Calculated properties

formula; symmetry; system; theory; remark; result; experiment
cubic FeBaO3; Pm-3m, cubic; -; PBEsol; -; volume 11.9 Å³/atom; FeBaO3 (R3m): volume = 13.08 Å³/atom (293 K, diffraction)
monoclinic palladium platinum cadmium selenide Pd2PtCd2Se8; C2/m, monoclinic; -; vdW-DF; -; density of states within about 0.4 eV of the Fermi level 0.321 states/eV per atom; -
VFe4AlSi2; R3m; -2.4% uniaxial strain along [0001]; r2SCAN; -; "density of states within about 0.4 eV of the Fermi level 0.409 states/eV per atom; energy relative to the unstrained cell 8.117 meV/atom; uniaxial stress, positive in tension -10.36 GPa"; -
Ti2FeIr2PdZn2; P-4m2; -; TM; doubtful: the cell isn't fully relaxed; density of states within about 0.2 eV of the Fermi level 0.188 states/eV per atom; -
tetragonal intermetallic Ni2AuIn; P42/mmc, tetragonal; -; PET-OMat-S (machine-learned potential); -; volume 14.8 Å³/atom; -
orthorhombic barium yttrium sodium telluride BaYNaTe3; Cmcm, orthorhombic; -; LDA; -; theoretical smallest direct gap 1.036 eV; -
PdAuCu3; C2/c; +4.5% shear strain between [010] and [100]; HSE06; -; theoretical band gap 0.00 eV; -
trigonal hafnium titanium vanadium sulfide HfTiVS6; P312, trigonal; -; rev-vdW-DF2; -; magnetic moment 0.11 μB/atom; -
tetragonal Al2MgGeN4; I-42m, tetragonal; -; PBEsol; -; formation energy -1.03 eV/atom; -
C15 Co2Y; -; -; PBEsol+SOC; -; magnetic moment 0.55 μB/atom; Co2Y (amorphous): saturation moment per atom = 1.07 μB (approximate, moment per Co atom)
β-CdUO4; -; +0.8% strain applied along the [001] axis; PBEsol; -; "energy relative to the unstrained cell 0.699 meV/atom; uniaxial stress, positive in tension 2.049 GPa"; -
tetragonal HgMg2S2Te; I-4m2, tetragonal; -; PET-OMat-S (machine-learned potential); -; formation energy -0.78 eV/atom; -
C8H10; Pbca; -3% biaxial strain in the (100) plane; PET-OMat-S+D3(BJ) (machine-learned potential); without LO-TO splitting; highest zone-center phonon 3361 cm-1; -
cubic potassium mercury fluoride KHgF3; Pm-3m, cubic; -; HSE12s; -; theoretical band gap 2.75 eV; -
orthorhombic intermetallic IrCo5Ag2; Amm2, orthorhombic; +1% strain applied along the [001] axis; optPBE-vdW; -; "density of states within about 0.2 eV of the Fermi level 1.190 states/eV per atom; spin polarisation near the Fermi level -67.13 %; largest spin moment on one atom 1.794 μB"; -
C2H4N2Te2; P21/c; -; HSE06+D3; -; theoretical smallest direct gap 1.917 eV; -
monoclinic intermetallic V4Pd4AgAu3; C2, monoclinic; -1% (001) biaxial strain; PBEsol; -; magnetic moment 0.00 μB/atom; -
Mg3Nb6O11; P-3m1; +0.75% biaxial strain in the (10-10) plane; HSE06; -; theoretical band gap 1.19 eV; -
Mg6Co2Ag; P-3m1; -; PBEsol; -; lowest optical phonon at the zone centre (negative if imaginary) 64.41 cm⁻¹; -
tetragonal intermetallic CuInSn; P4/nmm, tetragonal; -; LDA; -; density of states within about 0.4 eV of the Fermi level 0.355 states/eV per atom; -
AlGaN2; P3m1; +1.2% uniaxial strain along [0001]; PBEsol; -; static dielectric constant 9.5; -
monoclinic lutetium titanium carbide LuTi3C3; Cc, monoclinic; -; r2SCAN; -; density of states within about 0.4 eV of the Fermi level 0.557 states/eV per atom; -
PdPtNi6; P-6m2; spins ferromagnetic; BLYP; doubtful: it includes the strain energy of another functional's geometry; formation energy 0.07 eV/atom; -
rhombohedral indium aluminum antimonide In6AlSb7; R3m, rhombohedral; -1.5% strain applied along the [1-100] axis; HSE06; -; theoretical smallest direct gap 0.464 eV; -
Ti3MoSi4; Pmmm; +3% biaxial strain in the (001) plane; SOGGA; -; volume 14.4 Å³/atom; -
tetragonal intermetallic BaPdGa6; P4/mmm, tetragonal; +1% (001) biaxial strain; PBEsol; -; volume 20.1 Å³/atom; -
Ni; Fm-3m; +0.5% biaxial strain in the (110) plane; OFR2; -; theoretical band gap 0.00 eV; unstrained Ni (Fm-3m): band gap = 0 eV (a metal, no gap)
Nb5Cr; Cmmm; +1% biaxial strain in the (001) plane; r2SCAN; -; "lattice constant a 4.753 Å; lattice constant b 13.46 Å; lattice constant c 3.202 Å; density 8.375 g/cm³; mean distance to the nearest neighbour 2.688 Å; shortest distance from Nb to its first shell of neighbours 2.633 Å"; -
orthorhombic intermetallic Ti4WCo; Cmmm, orthorhombic; -; r2SCAN; -; bulk modulus 150 GPa; -
tetragonal intermetallic Mn3Pt12Cu; P4/mmm, tetragonal; -; SevenNet-0 (machine-learned potential); -; "elastic constant C44 50.86 GPa; Poisson's ratio (Hill average) 0.409; longitudinal speed of sound in a polycrystal 3.953 km/s; transverse speed of sound in a polycrystal 1.549 km/s; elastic Debye temperature 211.1 K"; -
MnRh5Au2; I4/mmm; -; MACE-MPA-0 (machine-learned potential); not the ground state; lowest optical phonon at the zone centre (negative if imaginary) 76.33 cm⁻¹; -
orthorhombic intermetallic CoNi; Pmma, orthorhombic; P = 20 GPa; LDA; -; "density of states within about 0.2 eV of the Fermi level 1.005 states/eV per atom; mean Fermi velocity 2.669 10⁵ m/s; spin polarisation near the Fermi level -70.02 %; largest spin moment on one atom 1.585 μB; orbital moment of the most magnetic element 0.063 μB"; CoNi (Fm-3m) at ambient pressure: ordered moment = 1.8 μB (for Co, neutron diffraction)